orthorhombic Ga2AlN3 in Cmc21 (-1.6% biaxial strain in the (001) plane) was studied in HSE06@PBE, where its theoretical direct band gap equals 4.072 eV. When Ga2AlN3 (alloy, P63mc) is measured, the band gap is 4.09 eV (film, photoluminescence peak). Within DFT (r2SCAN), Cd2Zn3S3Se2 in R3m (+3% uniaxial strain along [0001]) is found to have a theoretical direct band gap of 1.561 eV. Within HSE06@PBE, H2ZrTeO6 in R-3 is found to have a theoretical direct band gap of 5.046 eV. In4Ga3AlN8 in P-4 was studied in DFT-PBE, where its theoretical direct band gap equals 0.482 eV.